Calculated properties

Within r2SCAN+D3(BJ), BaSr3Mg2As2P2 (Cm) is found to have a calculated bandgap of 1.4 eV.
Na2LiO3 (Cm) was studied in DFT-PBEsol, where its formation energy from the elements equals -1.2 eV per atom.
Within HSE06+BSE, Sr4YSc7O16 (Pm) is found to have a real part of the complex refractive index at 589 nm with excitonic effects of 2.108.
Within DFT-HSE06, SnGe7C4 (P3m1) (+1% uniaxial strain along [11-20]) is found to have a volume per atom of 16 A^3/atom.
TaAu (Cmcm) (same cell size and shape as TaPt) was studied in DFT-r2SCAN, where its calculated bandgap equals 0.0 eV.
Within DFT-r2SCAN, CoCN2 (P63/mmc) is found to have a lowest ω_opt(Γ) (< 0 if imaginary) of 75.58 cm^-1.
MgZn4SeTe4 (Imm2) was studied in TPSS, where its calculated bandgap equals 1.5 eV.
Within DFT-r2SCAN, MgZn4Se3Te2 (R3m) ((0001) biaxial strain, ε = -1%) is found to have a lowest ω_opt(Γ) (< 0 if imaginary) of 28.08 cm^-1.
Within DFT-r2SCAN, ordered Ta0.5Nb0.5Bi (Pmm2) ((010) biaxial strain, ε = +2%) is found to have a volume per atom of 23 A^3/atom.
Ca2GeO4 (Fddd) was studied in rigid-ion Morse (force field), where its volume per atom equals 14 A^3/atom. In experiments on Ca2GeO4 (Pnma), the volume is 14.46 Å³/atom (295 K, diffraction).
Within DFT-HSE06, InGaAl2O6 (R-3) (+0.5% strain applied along the [0001] axis) is found to have a calculated min. direct gap of 5.202 eV.
Within MACE-MPA-0 (machine-learned potential), NiAuAg2 (R3m) (remark: without LO-TO splitting) is found to have a maximum zone-center phonon frequency (no LO-TO splitting) of 194 cm^-1.
NaLiAg2HfS4 (P-42m) (biaxially strained by +2% in the (001) plane, cell otherwise fixed) was studied in PET-OMat-S (machine-learned potential), where its E_strain equals 4.480 meV atom⁻¹ and its mean in-plane stress (negative in compression) equals 1.370 GPa.
Within DFT-PBEsol, Cs2HgCl (Cmcm) is found to have a formation energy from the elements of -1.1 eV per atom.
V2STe3 (P-3m1) was studied in rVV10, where its volume per atom equals 24 A^3/atom.
Within vdW-DF2, Ti5Mo (P4/mmm) is found to have an electronic DOS in a window of about ±0.2 eV centered on the Fermi energy of 2.177 states/eV per atom.
Within CHGNet 0.3.0 (machine-learned potential), In3Al3NP5 (P3m1) (+1% uniaxial strain along [1-100]) (remark: without LO-TO splitting) is found to have a maximum zone-center phonon frequency (no LO-TO splitting) of 342 cm^-1.
Within DFT-PBEsol, TaRh (P4/nmm) is found to have a ρλ figure of merit for basal-plane transport of 6.439 10⁻¹⁶ Ω m² and a ρ × λ parallel to the c axis of 14.40 10⁻¹⁶ Ω m².
Within HSE06+D3, Ti3TeO5 (P31m) is found to have a calculated bandgap of 2.5 eV.
low quartz (silica) was studied in Vashishta (force field), where its volume per atom equals 13 A^3/atom. As measured, SiO2 (P3221) has a volume of 12.56 Å³/atom (diffraction).
Within SCAN0, GaAlAsSb (Pmc2_1) ((100) biaxial strain, ε = +1%) is found to have a calculated min. direct gap of 1.593 eV, an E_strain of 1.910 meV atom⁻¹ and a mean in-plane stress (negative in compression) of 1.443 GPa.
Within DFT-HSE06, Sr4MgCdP2As2 (Pm) is found to have a lowest ω_opt(Γ) (< 0 if imaginary) of 51.38 cm^-1.
KAg2AsCl6 (R-3) was studied in PET-MAD-S 1.6 (machine-learned potential), where its formation energy from the elements equals -1.0 eV per atom.
Within DFT-HSE06, InGa3N4 (R3m) (+0.75% shear strain between [1-100] and [11-20]) is found to have a calculated bandgap of 1.7 eV. As measured, In0.25Ga0.75N (alloy, wurtzite, P63mc) has a band gap of 2.71 eV (film, spectroscopic ellipsometry).
Within r2SCAN+D3(BJ)-ATM, SrCaZr2N4 (P4mm) is found to have a volume per atom of 16 A^3/atom.
Sr2CuZn (R3m) was studied in HISS, where its calculated bandgap equals 0.0 eV.
Within DFT-PBEsol, YAu2Mg2 (I4/mmm) is found to have a volume per atom of 21 A^3/atom.
Sc2C (discandium carbide) (I4_1/amd) was studied in DFT-HSE06 (remark: doubtful), where its calculated min. direct gap equals 0.767 eV.
LaTaAs2 (R-3m) was studied in rMS-RPBEl, where its electronic DOS in a window of about ±0.2 eV centered on the Fermi energy equals 0.382 states/eV per atom and its Fermi-surface average of v_F equals 4.242 10⁵ m/s.
Within DFT-r2SCAN, InGa3P3As (Amm2) (+1% strain applied along the [001] axis) is found to have a calculated min. direct gap of 1.272 eV.
TiZn2Si (P4/mmm) was studied in DFT-PBEsol, where its elastic stiffness constant C13 equals 78.12 GPa, its elastic stiffness constant C33 equals 218.3 GPa, its elastic stiffness constant C44 equals 87.84 GPa, its direction-averaged Drude plasma frequency equals 5.135 eV, its unscreened plasma energy in the basal plane equals 5.485 eV and its ω_p ∥ c equals 4.351 eV.
Ti3In5 (Pmmm) was studied in DFT-HSE06, where its volume per atom equals 20 A^3/atom.